β-Si$_{3}$N$_{4}$, -1% strain applied along the [1$\bar{1}$00] axis by PBE => average volume per atom 10.6 Å³ per atom [expt.: unstrained Si3N4 (P63/m): volume = 10.40 Å³/atom (295 K, diffraction)]
BAs (space group Fmm2) by GFN1-xTB (tight binding) => average volume per atom 17.6 Å³ per atom [expt.: BAs (F-43m): volume = 13.63 Å³/atom (diffraction)]
orthorhombic AlIn$_{2}$AsSb$_{2}$ (space group Imm2), -1.5% (001) biaxial strain by LDA => lowest ω$_{opt}$(Γ) (< 0 if imaginary) 36.13 cm-1
monoclinic ordered NbAs$_{0.5}$P$_{0.5}$ (space group Pc), -0.5% strain applied along the [100] axis by r2SCAN => average volume per atom 16.7 Å³ per atom
hexagonal Ti$_{4}$ZnPbC$_{2}$ (titanium zinc lead carbide) (space group P$\bar{6}$m2) by LDA => density of states within about 0.2 eV of the Fermi energy 0.505 states/eV per atom
L12 Al$_{3}$Sc, -1.5% (001) biaxial strain by PBE => average volume per atom 16.9 Å³ per atom
cubic Fe-Pt-Pd compound FePtPd$_{2}$ (space group Fm$\bar{3}$m) by MACE-MPA-0 (machine-learned potential) => average volume per atom 15.2 Å³ per atom
delta-WN, +2% (0001) biaxial strain by LDA (remark: doubtful: the k-mesh, or the interpolation on it, may be too coarse) => density of states within about 0.2 eV of the Fermi energy 0.496 states/eV per atom
Mo2S3Se (space group P3m1), +1.5% biaxial strain in the (0001) plane by PBEsol => theoretical minimum direct energy gap 1.148 eV
α-Bi$_{2}$SeO$_{5}$ by optB88-vdW => theoretical minimum direct energy gap 2.841 eV
tetragonal Fe-Rh-Ni compound Fe$_{2}$RhNi (space group P4/mmm), +1.5% strain applied along the [001] axis by PBE => magnetization M 1.89 μ_B/atom
ZrN (space group Fm-3m), on the lattice of TiN by PBEsol (remark: without LO-TO splitting) => top zone-centre optical mode 743 cm-1
Mo2N (space group R-3m), -2.25% biaxial strain in the (0001) plane by PBE (remark: doubtful) => E(ε) − E(0) 21.02 meV/atom
Sn3TiS4Se4 (space group P3m1) by PBE+D3(BJ) (remark: doubtful: the gap is so narrow that the bands may be inverted) => directionally averaged hole effective mass (harmonic mean) 0.194 m₀
rhombohedral CdPbTe$_{2}$ (cadmium lead telluride) (space group R3m) by PBEsol => average volume per atom 39.6 Å³ per atom
chalcopyrite ZnSiAs$_{2}$ by PBEsol (remark: without LO-TO splitting) => top zone-centre optical mode 392 cm-1
monoclinic ordered GeS$_{0.5}$Se$_{1.5}$ (space group C2) by r2SCAN => effective mass of electrons 0.82 m₀
monoclinic In-Cu-Sn compound In$_{3}$CuSn (space group Cm) by PET-OMat-S (machine-learned potential) => lowest ω$_{opt}$(Γ) (< 0 if imaginary) 11.35 cm-1
cubic TiSiO$_{4}$ (space group F$\bar{4}$3m) by PBEsol (remark: doubtful) => lowest ω$_{opt}$(Γ) (< 0 if imaginary) 16.98 cm-1
SbAgSn2Al2 (space group P-6m2), at 1.5 GPa by PBE => average volume per atom 22.5 Å³ per atom
tetragonal SrPbZr$_{2}$O$_{6}$ (strontium lead zirconium oxide) (space group I$\bar{4}$2m), -3% (001) biaxial strain by MACE-MPA-0 (machine-learned potential) => E(ε) − E(0) 21.90 meV/atom, mean in-plane stress σ$_{∥}$ (positive = tensile) -8.275 GPa
SiSSe (space group P3m1) by rev-vdW-DF2 => average volume per atom 20.0 Å³ per atom
hexagonal Mn$_{2}$SbPb (space group P$\bar{6}$m2), +2% equibiaxial strain in (0001), other strain components zero by MS2 => magnetization M 1.75 μ_B/atom
fluorite-type GeO$_{2}$, pressure: 6 GPa by rigid-ion Morse (force field) => average volume per atom 8.8 Å³ per atom [expt.: GeO2 (P42/mnm) at ambient pressure: volume = 9.23 Å³/atom (diffraction)]
orthorhombic CoCrNiO$_{4}$ (cobalt chromium nickel oxide) (space group Imma) by PBE+U => E$_{f}$ -1.67 eV/atom
FePtAuNi (space group Pmmm), at 8 GPa by EAM (force field) => average volume per atom 12.8 Å³ per atom
In4Te2SeS (space group P3m1) by PET-MAD-S 1.6+D3(BJ) (machine-learned potential) => lowest ω$_{opt}$(Γ) (< 0 if imaginary) 18.07 cm-1
trigonal Hf$_{2}$ZrMoN$_{4}$ (hafnium zirconium molybdenum nitride) (space group P3m1), pressure: 7.5 GPa by PBEsol => average volume per atom 11.1 Å³ per atom
trigonal CaZn$_{5}$O$_{6}$ (calcium zinc oxide) (space group P31m) by MACE-MPA-0 (machine-learned potential) => E$_{f}$ -1.80 eV/atom
monoclinic Ca$_{2}$WCrO$_{6}$ (calcium tungsten chromium oxide) (space group P2$_{1}$/c) by PBE+U => maximum local spin moment 2.960 Bohr magnetons
zinc-blende BN, +1.5% (111) biaxial strain by CHGNet 0.3.0 (machine-learned potential) => E(ε) − E(0) 6.136 meV/atom, mean in-plane stress σ$_{∥}$ (positive = tensile) 10.56 GPa
Hg₄SSeTe₂ (space group P-42m) by Stillinger-Weber (force field) (remark: without LO-TO splitting) => top zone-centre optical mode 323 cm-1